DFT results

The (001) surface of ScIrGa2 in P21/m (9.6 Å film) was studied in DFT-PBEsol, where its work function equals 3.52 eV.
Within MACE-MPA-0 (machine-learned potential), the V_Sn⁰ defect in Zr4SnPN2 in P-6m2 (32-atom cell, chemical potentials of the pure elements) is found to have a formation energy of 2.03 eV.
Within revTPSS, Sn3PtS8 in P2/m (remark: doubtful: it includes the strain energy of another functional's geometry) is found to have a formation energy of -0.46 eV per atom.
Cd7S6Se in P1 was studied in DFT (r2SCAN), where its lattice constant a equals 4.182 Å, its lattice constant b equals 9.344 Å and its lattice constant c equals 10.24 Å.
The (10-10) surface of RuAl6Si2 in P-62m (5.8 Å film) was studied in hybrid DFT (HSE06) (remark: doubtful: it includes the strain energy of another functional's geometry), where its surface energy equals 0.97 J/m².
the (001) Co2Ag2Cu surface in C2/m (film thickness 16.6 Å) was studied in optPBE-vdW, where its work function equals 4.60 eV.
The (100) surface of BaRuIrGe2 in I-4m2 (17.1 Å film) was studied in DFT-PBEsol, where its work function equals 3.84 eV.
Sn substituting for Bi in YBiO3 in C2/c (1 in 8) was studied in HISS (remark: doubtful), where its calculated widest gap near the Fermi level equals 2.090 eV. As measured, YBiO3 (defective fluorite-type cubic, Fm-3m) has a smallest direct gap of 3.6 eV (film, spectroscopic ellipsometry and optical transmission).